DFT results

cubic perovskite CsCdBr3 (space group Pm-3m) was studied in DFT-LDA, where its calculated Eg equals 0.58 eV. When CsCdBr3 (P63/mmc) is measured, the optical gap is 4.1 eV (experimental value quoted from earlier work). Re2S3Se (space group P3m1) was studied in PBE+D3(BJ), where its average volume per atom equals 17.3 Å³/atom. Within EAM (force field), NiMoAl10 (space group P312, trigonal) (-1% biaxial strain parallel to (0001)) is found to have an average volume per atom of 16.2 Å³/atom. Pb7SeTe6 (space group C2/m, monoclinic) (-0.8% biaxial strain parallel to (001)) was studied in GFN1-xTB (tight binding), where its strain energy Es equals 1.367 meV/atom and its average in-plane stress (tensile positive) equals -0.917 GPa. Within PBE+D3, ordered Ga0.5Al0.5N (space group P3m1, trigonal) (remark: doubtful: it includes the strain energy of another functional's geometry) is found to have a relative energy taking the Cm atomic ordering with 56% unlike-species pairs as zero of 5.495 meV/atom. Within GGA-PBEsol, copper iron selenide (space group P3m1, trigonal) is found to have an average volume per atom of 21.1 Å³/atom. In experiments on CuFeSe2 (P-42c), the volume is 21.12 Å³/atom (diffraction). Within rev-vdW-DF2, Pb4C3Ge (space group Pmm2, orthorhombic) is found to have an E_form of 1.10 eV atom⁻¹. Within r²SCAN, Pt3NiSi4 (space group Pm, monoclinic) (+3% biaxial strain parallel to (001)) is found to have a density of states within about 0.2 eV of the Fermi energy of 0.239 states/eV per atom. Within GGA-PBE, a 2D slab of WPI (in-plane εxx = εyy = +1.5%) is found to have a frequency of the lowest Γ-point optical mode (negative values denote imaginary frequencies) of 75.91 cm^-1. silica (space group C2/c, monoclinic) (+0.8% biaxial strain parallel to (010)) was studied in GGA-PBE, where its average volume per atom equals 15.8 Å³/atom. Experiment gives unstrained SiO2 (C2/c) a volume of 17.22 Å³/atom (diffraction). Within B3LYP, In2AlAs2Sb (space group P3m1, trigonal) (at 3 GPa) is found to have a calculated Eg of 0.62 eV. tetragonal zirconia was studied in PBE0@PBE (remark: doubtful: the k-points may have missed a band edge, or a crossing of bands), where its calculated Eg equals 6.81 eV. As measured, it has a band gap of 5.8 eV (tetragonal). Within DFT-LDA, ordered NbAs0.25P0.75 (space group Cc, monoclinic) (Cc-type order, 50% pairs of dissimilar atoms) is found to have a calculated Eg of 0.00 eV. Within EAM (force field), Fe3Ni2 (space group P4/mmm, tetragonal) (-2.4% biaxial strain parallel to (001)) is found to have an average volume per atom of 10.4 Å³/atom. chromium diphosphide (space group P6/mmm, hexagonal) was studied in PET-OMat-S (machine-learned potential) (remark: not the ground state), where its stiffness matrix element C11 equals 65.79 GPa, its stiffness matrix element C12 equals 240.4 GPa, its stiffness matrix element C13 equals 76.47 GPa, its stiffness matrix element C33 equals 147.7 GPa and its stiffness matrix element C44 equals -55.61 GPa. magnesium tin nitride (space group P3m1, trigonal) (-3% (0001) biaxial strain, out-of-plane dimension fixed) was studied in GGA-PBE, where its average nearest-neighbor distance equals 2.033 Å, its minimum first-shell coordination distance d_min of Sn equals 1.991 Å and its maximum distance from Sn to its first-shell neighbors equals 2.117 Å. Au3Na5O4 (space group I4/mmm, tetragonal) was studied in GGA-PBE (remark: doubtful: the gap is so narrow that the bands may be inverted), where its orientationally averaged effective hole mass (harmonic average) equals 2.596 mₑ. CdZnSSe (space group P3m1, trigonal) was studied in r²SCAN+rVV10, where its electron band mass equals 0.14 mₑ. Within HSE06@PBE, 1T-HfS2 (space group P-3m1) (+1.5% shear strain between [1-100] and [0001]) is found to have a calculated lowest direct band-gap energy E_dir of 2.787 eV. Within GFN1-xTB (tight binding), In5P2As3 (space group Imm2) (+1.5% biaxial strain in the (010) plane) is found to have an average volume per atom of 27.8 Å³/atom. Within WC, Mn6AlGaC2 (space group P4/mmm, tetragonal) is found to have a net spin moment of 0.85 Bohr magnetons per atom. rocksalt yttrium nitride (-1.6% biaxial strain parallel to (001)) was studied in DFT-LDA, where its strain energy Es equals 9.750 meV/atom and its average in-plane stress (tensile positive) equals -7.289 GPa. Within HSE, TiGe (space group F-43m) is found to have a calculated lowest direct band-gap energy E_dir of 0.668 eV. Y2Co2O3S3 (space group P-4m2, tetragonal) was studied in GGA-PBEsol, where its average volume per atom equals 14.6 Å³/atom.